DFT results

vdW-DF3-opt2 predicts that L12 Pt3Sn [Pm-3m] has an atomic volume of 16 Å³/atom. Experimentally, Pt3Sn (Pm-3m) has a volume of 16.00 Å³/atom (diffraction). DFT-HSE06 predicts that Cu3 Mg2 Zn1 [R-3m] has an atomic volume of 15 Å³/atom. DFT-r2SCAN predicts that Be2 Se4 Te1 Zn3 [R3m] ((11-20) in-plane biaxial strain of -1%) has an atomic volume of 21 Å³/atom. r2SCAN+D3(BJ)-ATM predicts that Hf2SnTiO8 [Cmm2] has an atomic volume of 12 Å³/atom. r2SCAN+D3(BJ)+SOC predicts that Ag2CdSiS4 [Pmn21] (+2.4% biaxial strain in the (010) plane) has an atomic volume of 22 Å³/atom. DFT-HSE06 gives ordered NaIn0.5Ga0.5S2 [I-4] an atomic volume of 25 Å³/atom. vdW-DF3-opt2 predicts that Ca1 Fe3 Si6 Sr2 [C2/m] has an atomic volume of 18 Å³/atom. DFT-r2SCAN gives ordered Sr0.25Ca0.75Ge [Cm] (uniaxial strain ∥ [100]: -2%) an atomic volume of 25 Å³/atom. HSEsol gives C1 Hf3 N3 Ti1 [Pmmm] an atomic volume of 11 Å³/atom. PET-MAD-S 1.6 (machine-learned potential) predicts that ordered AgGaS0.5Te1.5 [C2] has an atomic volume of 28 Å³/atom. PET-OMAD-S (machine-learned potential) gives ordered Ba0.25Sr0.5Ca0.25Se [Cmmm] ((010) in-plane biaxial strain of +1.5%) an atomic volume of 31 Å³/atom. DFT-PBEsol predicts that Be3 Cd1 S3 Se1 [Pmm2] (uniaxial strain ∥ [100]: -3%) has an atomic volume of 17 Å³/atom. MACE-MPA-0 (machine-learned potential) gives Ba1 Ir2 Ni1 [R-3m] an atomic volume of 24 Å³/atom. DFT-r2SCAN predicts that O1 Ti1 Y1 [P4/nmm] has an atomic volume of 15 Å³/atom. HSE03 predicts that Ga1 Pd1 Sn1 [F-43m] has an atomic volume of 20 Å³/atom. SG4 predicts that La1 Ni4 Si1 [Cmmm] has an atomic volume of 14 Å³/atom.